Within r2SCAN+D3, PbCrO4 (P2_1/c) (remark: D3 may have made this false) is found to have a bulk modulus B0 of 53 GPa. In experiments on it, the bulk modulus is 57 GPa (powder, 295 K, X-ray diffraction in a diamond cell). scheelite LiGdF4 was studied in vdW-DF3-opt2, where its average volume per atom equals 12 A^3/atom. weissbergite (TlSbS2) (P-1) (r2SCAN+rVV10 optimized structure) was studied in PBEsol-1/2, where its calculated smallest direct gap equals 2.34 eV. Experimentally, TlSbS2 (P-1) has a smallest direct gap of 1.69 eV (300 K, reflectivity). Tl2Cu2SnS4 (Ibam) was studied in PBE+D3 (remark: D3 may have made this false), where its heat of formation equals -0.3 eV atom⁻¹. Within PBE0, alpha-BaZn2As2 (Pnma) (on the r2SCAN structure) is found to have a calculated VBM–CBM gap of 1.4 eV. In experiments on BaZn2As2 (tetragonal ThCr2Si2-type (beta), I4/mmm), the band gap is 0.23 eV (ceramic, four-probe dc conductivity). D03-ordered Fe3Al was studied in r2SCAN, where its average volume per atom equals 12 A^3/atom. SrMgSnSe4 (Fdd2) was studied in r2SCAN+D4, where its average volume per atom equals 29 A^3/atom. As measured, SrMgSnSe4 (Fdd2) has a volume of 28.47 Å³/atom (293 K, diffraction). HoB2 (P6/mmm) was studied in BLYP, where its heat of formation equals -0.5 eV atom⁻¹. Within MS2, Fe2MnGa (Fm-3m) is found to have a net magnetic moment μ of 0.5 Bohr magnetons per atom. zinc-blende CuCl (F-43m) was studied in HSE06, where its isotropic modulus of rigidity equals 11.3 GPa, its orientation-averaged Young's modulus equals 31.3 GPa, its Poisson's ratio (polycrystalline average) equals 0.387, its elastic constant C11 equals 54.3 GPa, its elastic constant C12 equals 42.0 GPa and its elastic constant C13 equals 42.0 GPa. Measurements on it find a shear modulus of 8.9 GPa, a Young's modulus of 24.8 GPa, a Poisson's ratio of 0.396 (zincblende, Hill average from single-crystal stiffnesses, ultrasonic pulse), a C11 of 45.4 GPa (cubic, single crystal, 298 K) and a C12 of 36.3 GPa (cubic, single crystal, 298 K). Within G0W0 from r2SCAN, orthorhombic GeS (Pnma) (on the r2SCAN+rVV10 structure) is found to have a calculated smallest direct gap of 1.84 eV. Experiment gives it a smallest direct gap of 1.6 eV (single crystal, room-temperature absorption). Within r2SCANh, Sc2Co (I4/mcm) is found to have a heat of formation of -0.1 eV atom⁻¹. When Sc2Co (I4/mcm) is measured, the formation enthalpy is -80.2 kJ/mol (give or take 0.02, by direct synthesis calorimetry). Within HSEsol, sulvanite-type Cu3NbSe4 is found to have an average volume per atom of 22 A^3/atom. KAg2SbS4 (I-42m) was studied in PBE0, where its average volume per atom equals 26 A^3/atom. In the lab, it shows a volume of 25.01 Å³/atom (diffraction). Within optB88-vdW, Bi6Cu3S10I (Pnma) is found to have an average volume per atom of 24 A^3/atom. When it is measured, the volume is 23.98 Å³/atom (296 K, diffraction). Within PBE, YAB (YAl3(BO3)4) (R32) is found to have a calculated VBM–CBM gap of 5.4 eV. As measured, it has an optical gap of 7.5 eV (ultraviolet transmission cutoff).